First-principles data

Compound & Space group & System & Functional & Remark & Result & experiment \\
\hline
MoZrP₂ & Imm2 & +1.5% uniaxial strain along [001] & r²SCAN & - & electronic DOS in a window of about ±0.2 eV centered on the Fermi energy 0.246 states/eV per atom & - \\
FePtNi2 & Pmmm & +2.4% biaxial strain in the (001) plane, other dimensions held & LDA & - & net magnetic moment μ 1.06 μB/atom & - \\
Mo₃TaTi₂ & Cmmm & +1% biaxial strain in the (001) plane & PBEsol & - & unit cell dimension a 3.208 Å; unit-cell edge length b 4.638 Å; unit-cell edge length c 12.81 Å; mass per unit volume 9.835 g cm⁻³; average nearest-neighbor distance 2.656 Å; shortest Mo nearest-neighbour distance 2.628 Å & - \\
SrSnO3 & P4/mbm & - & PBE & - & mass per unit volume 6.170 g cm⁻³; average nearest-neighbor distance 2.185 Å; unit cell dimension a 5.733 Å; unit-cell edge length c 4.166 Å; shortest distance between tin and a neighbouring atom 2.072 Å & SrSnO3 (orthorhombic, Pnma): density 6.56 g/cm³ (powder, X-ray density) \\
Sn₃N₄ & I4̄3d & - & optB86b-vdW & doubtful: the gap is so narrow that the bands may be inverted & orientationally averaged effective hole mass (harmonic average) 1.799 m_e & - \\
YScIn2N4 & I4/mmm & +1.5% shear strain between [001] and [100] & SevenNet-l3i5 (machine-learned potential) & - & strain-induced change in total energy 0.803 meV per atom; shear stress 1.304 GPa & - \\
D022 TiAl3 & I4/mmm & at 6 GPa & EAM (force field) & doubtful: it relaxed to a cell whose proportions differ from the given one's by over 8%; without LO-TO splitting & highest Γ-point phonon frequency 427 1/cm & - \\
NiAs-type MnSb & P63/mmc & -1% biaxial strain in the (0001) plane & SevenNet-0 (machine-learned potential) & - & atomic volume 20.0 Å^3/atom & unstrained MnSb (P63/mmc): volume 21.57 Å³/atom (diffraction) \\
Ti₂SrSnO₆ & Amm2 & - & PBEsol & - & orientationally averaged effective hole mass (harmonic average) 1.570 m_e & - \\
ordered Mg₀.₁₂₅Cd₀.₃₇₅Zn₀.₅O & P3m1 & - & MACE-MPA-0 (machine-learned potential) & - & atomic volume 14.0 Å^3/atom & - \\
Al2O3 & R3m & - & rigid-ion Morse (force field) & without LO-TO splitting & highest Γ-point phonon frequency 883 1/cm & Al2O3 (corundum, R-3c): highest zone-centre phonon 751 cm⁻¹ (ceramic, Raman backscattering) \\
TiSnPb₂O₆ & I4/m & - & r2SCAN0 & - & calculated E_gap 4.60 eV & - \\